DFT results

We ran GLLB-SC on Zn3P2S8 (P-4n2) (on the r2SCAN structure) and found that its computed minimum direct band gap is 4.16 eV. In the lab, it shows a band gap of 3.12 eV (optical).
We ran rev-vdW-DF2 on cubic BaF2 (Fm-3m) and found that its isotropic shear modulus is 24.6 GPa, its effective isotropic Young modulus Y is 64.6 GPa, its ν (polycrystalline) is 0.316, its C11 is 91.1 GPa, its C12 is 42.1 GPa and its C13 is 42.1 GPa. When BaF2 (Fm-3m) is measured, the shear modulus is 25 GPa (cubic, 293 K, polycrystal average from single-crystal data), the Young's modulus is 65 GPa (cubic, polycrystal, 293 K), the Poisson's ratio is 0.31 (cubic, polycrystal, 293 K), the C11 is 90.7 GPa (293 K) and the C12 is 41.57 GPa (single crystal, 298 K).
When ErVO₄ (I4₁/amd) is calculated with r2SCAN+D3, the volume per atom is 12.8 Å3/atom. In the lab, it shows a volume of 13.17 Å³/atom (diffraction).
When B2 IrAl (Pm-3m) is calculated with r2SCAN-L, the lattice parameter a is 3.004 Å. Experiment gives IrAl (Pm-3m) a = 2.985 Å (B2).
We ran PBE on NaInSe2 (R-3m) and found that its ΔE_f is -0.80 eV per atom.
When YCd₄O(BO₃)₃ (Cm) is calculated with optB86b-vdW, the computed minimum direct band gap is 2.21 eV.
We ran vdW-DF2 on W (Im3̄m) and found that its C33 is 453 GPa, its C44 is 126 GPa and its C66 is 126 GPa. When W (Im-3m) is measured, the C44 is 151 GPa (bcc, single crystal, 298 K).
When kosmochlor (NaCrSi₂O₆) is calculated with HSEsol, the C33 is 310 GPa, the C44 is 76.2 GPa and the C66 is 106 GPa.